Computed values

We ran HSEsol on perovskite YVO₃ (Pnma, No. 62) and found that its calculated Eg^dir is 2.46 eV, its calculated density is 5.72 g cm⁻³ and its energy relative to the most stable decomposition products is -51 meV/atom. When it is measured, the band gap is 1.5 eV (orthorhombic perovskite, G-type spin and C-type orbital order, single crystal, 10 K, reflectivity with Kramers-Kronig analysis).